With r²SCAN, we obtain for barium monoxide [P6_3/mmc] a calculated density of 5.118 g/cm3, a mean nearest-neighbour (NN) spacing of 2.620 Å, an a-axis lattice constant of 4.539 Å, a unit-cell parameter c of 5.577 Å and a smallest separation between any barium atom and another atom of 2.620 Å. Experimentally, BaO (Fm-3m) has a density of 5.992 g/cm³. Calculations on platinum digermanide [Pnnm] with r²SCAN yield a calculated density of 10.64 g/cm3, a mean nearest-neighbour (NN) spacing of 2.506 Å, an a-axis lattice constant of 5.764 Å, a unit-cell parameter b of 6.230 Å, a unit-cell parameter c of 2.958 Å and a Ge-site bond length averaged over the 6 nearest neighbours of 2.671 Å. Experimentally, PtGe2 (Pnnm) has a = 5.779, b = 6.197, c = 2.914 Å (diffraction, on the paper's own axes). Calculations on ordered YIn0.5Al0.5S3 [R3] with r²SCAN yield a calculated density of 3.799 g/cm3, a mean nearest-neighbour (NN) spacing of 2.517 Å, an a-axis lattice constant of 6.659 Å, a unit-cell parameter c of 17.48 Å and an In-site bond length averaged over the 6 nearest neighbours of 2.667 Å. Calculations on CIn4Cl6O [R3m] with r²SCAN+D3(BJ) yield a calculated density of 3.210 g/cm3, a mean nearest-neighbour (NN) spacing of 2.179 Å, an a-axis lattice constant of 13.18 Å, a unit-cell parameter c of 7.226 Å and an avg. 1NN shell distance (In site) of 2.502 Å. With r²SCAN, we obtain for TlHI2 [I4/mcm] a calculated density of 5.633 g/cm3, a mean nearest-neighbour (NN) spacing of 2.347 Å, an a-axis lattice constant of 8.076 Å, a unit-cell parameter c of 8.302 Å and a mean nearest-neighbour (NN) separation for iodine of 1.911 Å. Calculations on SrSnNb2O8 [C2/m] with HSE06 yield a calculated density of 4.330 g/cm3, a mean nearest-neighbour (NN) spacing of 1.899 Å, an a-axis lattice constant of 9.106 Å, a unit-cell parameter b of 5.986 Å, a unit-cell parameter c of 7.318 Å and a conventional unit-cell parameter β of 89.31 °. Calculations on Nb2MoAl9 [Fmmm] with r²SCAN yield a calculated density of 4.698 g/cm3, a mean nearest-neighbour (NN) spacing of 2.688 Å, an a-axis lattice constant of 5.398 Å, a unit-cell parameter b of 8.483 Å, a unit-cell parameter c of 16.20 Å and a mean interatomic distance between niobium and its 12 nearest neighbouring atoms of 2.804 Å. With r²SCAN+rVV10, we obtain for HfPt2Se4Te2 [P-3m1] a calculated density of 8.681 g/cm3, a mean nearest-neighbour (NN) spacing of 2.619 Å, an a-axis lattice constant of 3.827 Å, a unit-cell parameter c of 17.19 Å and a Hf-site bond length averaged over the 6 nearest neighbours of 2.691 Å.